Crystal, Symmetry, Case, experimental value, Theory, Remark, Result
orthorhombic ordered W0.25Mo0.75S2, #44, (010) in-plane biaxial strain of +2%, -, rSCAN, -, computed band gap 0.69 eV
rhombohedral GaAlO3, #148, -, -, DFT-LDA, -, hole mass (harmonic mean over directions) 1.587 m_e
Pt7Sb, Fm-3m, -, -, GGA-PBEsol, -, density 19.72 g/cm³; mean distance to the nearest neighbour 2.808 Å; lattice constant a 7.942 Å; mean distance from the Sb site to its 12 nearest neighbours 2.808 Å
Sb2S3, -, 2D form, -, optB88-vdW, -, ionization energy 6.37 eV
rhombohedral PtRh, #166, (10-10) in-plane biaxial strain of -4.5%, -, GGA-PBE, -, volume 14.3 Å³ per atom
orthorhombic TaV, #65, -, -, MACE-MPA-0 (machine-learned potential), -, formation energy 0.07 eV per atom
trigonal AlBNSb, #156, -, -, SevenNet-0 (machine-learned potential), -, elastic constant C44 32.20 GPa; Poisson's ratio (Hill average) 0.313
KLaHfPbO6, F-43m, -, -, BLYP, doubtful: it includes the strain energy of another functional's geometry, formation energy -2.36 eV per atom
trigonal Zn2CdSe3, #156, +0.5% [11-20] uniaxial strain, -, GLLB-SC, -, electron effective mass 0.11 electron masses
orthorhombic Pt8Mn5Fe3, #38, -, -, PET-OMat-S (machine-learned potential), not the ground state, bulk modulus 169 GPa
rhombohedral AlCo, #166, -, -, GGA-PBE, -, density of states within about 0.2 eV of the Fermi level 0.855 states/eV per atom; mean Fermi velocity 3.540 10⁵ m/s; spin polarisation near the Fermi level -34.66 %; largest spin moment on one atom 0.729 μB
orthorhombic NiRu3, #36, -, -, r2SCAN+rVV10, -, density of states within about 0.2 eV of the Fermi level 1.035 states/eV per atom
trigonal ordered Hf0.5Zr0.5S2, #164, in the HfTiS4 lattice, -, RPBE, -, computed band gap 0.36 eV
Ga4TeSeS2, -, "2D form, in-plane εxx = εyy = +4%", -, DFT-LDA, doubtful, ionization energy 6.01 eV
monoclinic NbV3Li3O8, #12, (001) in-plane biaxial strain of -3%, -, GGA-PBEsol, -, magnetic moment 0.09 μB per atom
cubic FeCo2Si, #225, -, "formation enthalpy -154 kJ/mol (powder, 298 K, high-temperature direct synthesis calorimetry)", GGA-PBE, -, formation energy -0.36 eV per atom
SnSe, -, "sheet, +0.75% biaxial strain in its plane", -, GGA-PBE, -, computed smallest direct gap 0.831 eV
Hg4Se3Te, Cm, on the lattice of Cd4Se3Te, -, DFT-LDA, -, computed band gap 0.00 eV
orthorhombic Mn4LaC, #38, -, -, GGA-PBE, -, largest spin moment on one atom 2.720 μB
willemite-II Si3N4, -, at 5 GPa, "Si3N4 (P63/m) at ambient pressure: volume 10.40 Å³/atom (295 K, diffraction)", PET-MAD-S 1.6 (machine-learned potential), -, volume 9.4 Å³ per atom
rhombohedral AlGa2InS6, #146, -, -, GGA-PBEsol, -, formation energy -0.76 eV per atom
orthorhombic TiK2As2, #72, -, -, r²SCAN, -, lowest optical phonon at the zone centre (negative if imaginary) 60.53 cm⁻¹
trigonal ordered In0.5Ga0.5P, #156, "+2.4% biaxial strain parallel to (0001), zero out-of-plane strain", "unstrained In0.5Ga0.5P (alloy, F-43m): highest zone-centre phonon 372 cm⁻¹ (infrared transmission)", r²SCAN, without LO-TO splitting, highest zone-center phonon 343 cm⁻¹
β-tin Si, -, -, "Si (Fd-3m): volume 20.02 Å³/atom (300 K, diffraction)", GGA-PBE, -, volume 15.2 Å³ per atom
MgAl, Imma, -, -, MACE-MPA-0 (machine-learned potential), -, formation energy 0.02 eV per atom
orthorhombic PdGe, -, -, -, LDA (VWN)+SOC, -, density of states within about 0.2 eV of the Fermi level 0.253 states/eV per atom
tetragonal ordered W0.75Mo0.25O3, #107, "uniaxial ε_[110] = +2%, ε⊥ = 0", -, DFT-LDA, doubtful, energy relative to the unstrained cell 5.433 meV/atom
trigonal AlGaCu2O4, #164, -, -, GGA-PBEsol, -, elastic constant C33 539.1 GPa; elastic constant C44 33.55 GPa; Poisson's ratio (Hill average) 0.321; longitudinal speed of sound in a polycrystal 6.846 km/s; transverse speed of sound in a polycrystal 3.514 km/s; elastic Debye temperature 536.3 K
monoclinic NbTaSc2O8, #3, "P2 site ordering, fraction of unlike pairs = 50%", -, GGA-PBEsol, -, energy relative to the P2 order with 75% unlike pairs 42.74 meV/atom
anticotunnite Na2S, -, -, "Na2S (cubic, Fm-3m): formation enthalpy -372 kJ/mol (298 K)", r²SCAN, -, formation energy -1.25 eV per atom
orthorhombic VYMg2O6, #63, -, -, PBE+U, -, lattice constant a 7.982 Å; lattice constant b 12.35 Å; lattice constant c 5.528 Å
trigonal ordered GaTe0.5Se0.5, #156, "+1.6% biaxial strain parallel to (0001), zero out-of-plane strain", -, PBE+D3(BJ), -, lowest optical phonon at the zone centre (negative if imaginary) 19.57 cm⁻¹